## SrLaCuN2 (P-3m1)
r2SCAN meta-GGA results
cell volume per atom: 20.9 Å³/atom

## VTlH (Pmm2)
r2SCAN meta-GGA results
enthalpy of formation: -0.15 eV per atom

## MgAgSb (No. 216)
r2SCAN+rVV10 results
cell volume per atom: 22.7 Å³/atom
lab value: MgAgSb (I-4c2): volume 22.27 Å³/atom (diffraction)

## KFeO<sub>2</sub> (No. 9)
r2SCAN+U results
computed minimum direct energy gap: 3.61 eV

## InNbWN<sub>4</sub> (No. 51)
r2SCAN meta-GGA results
enthalpy of formation: -0.38 eV per atom

## TaRhCu(011) slab (No. 63)
r2SCAN meta-GGA results
vacuum work function: 4.18 eV

## CaSc<sub>2</sub>Si<sub>2</sub> (No. 139)
r2SCAN meta-GGA results
cell volume per atom: 22.7 Å³/atom

## CoWBO6 (Pna21)
r2SCAN+U results
magnetic moment per atom: 0.00 μB/atom

## SrAlSbO<sub>4</sub> (No. 14)
r2SCAN meta-GGA results
crystallographic density D<sub>x</sub>: 5.03 g/cm^3
signed distance to the hull of all other phases (positive above): 120 meV per atom
cohesive energy E<sub>c</sub>: 5.31 eV per atom

## K<sub>11</sub>Co<sub>13</sub>O<sub>24</sub> (No. 1)
r2SCAN+U results
crystallographic density D<sub>x</sub>: 3.73 g/cm^3
signed distance to the hull of all other phases (positive above): 48 meV per atom

## NiS<sub>2</sub> (No. 58)
r2SCAN meta-GGA results
maximum atomic magnetic moment μ<sub>max</sub>: 1.28 μB
saturation magnetisation μ_0M_s: 0.00 T
energy advantage of parallel spin alignment over the best alternative arrangement: -133 meV per magnetic atom
lab value: NiS2 (Pa-3): ordered moment 1.17 μB (for Ni)

## V<sub>3</sub>Mn<sub>2</sub>Fe (No. 164), temperature: 300
r2SCAN meta-GGA results
remark: without scattering by electrons or spins; metallic, and in good metals electrons carry most of the heat; the lattice part leaves out scattering by electrons, so may be too high
phonon thermal conductivity κ<sub>ph</sub> in the direction where it is highest, from the Boltzmann equation with r2SCAN at 300 K: 75.01 W/(m·K)
lattice contribution to the thermal conductivity at 300 K (directional average, single isotope per element, r2SCAN + BTE): 75.05 W/(m·K)
a-axis lattice thermal conductivity at 300 K (r2SCAN, phonon BTE): 71.89 W/(m·K)
b-axis κ<sub>l</sub> at T = 300 K obtained by solving the BTE with the r²SCAN functional: 71.89 W/(m·K)
c-axis lattice thermal conductivity at 300 K from the Boltzmann transport equation with r2SCAN: 75.01 W/(m·K)

## TaF<sub>3</sub> (No. 166)
the learned potential PET-MAD, at its own relaxed structure and not DFT's results
equilibrium volume predicted by a machine-learned interatomic potential: 16.93 Å³/atom
MLFF-predicted E<sub>form</sub> after MLFF relaxation: -2.581 eV per atom
MLIP energy above competing phases (MLIP-relaxed structures): 556 meV per atom

## mullite-type Bi<sub>2</sub>Fe<sub>4</sub>O<sub>9</sub>
r2SCAN+U results
crystallographic density D<sub>x</sub>: 6.35 g/cm^3
signed distance to the hull of all other phases (positive above): 0 meV per atom
lab value: density 6530 kg/m³

## GaTiN (Pmmn), no spin
r2SCAN meta-GGA results
cell volume per atom: 12.8 Å³/atom

## CuZnGaSe2S (C222), (021) surface
r2SCAN meta-GGA results
surface energy γ: 0.48 J/m^2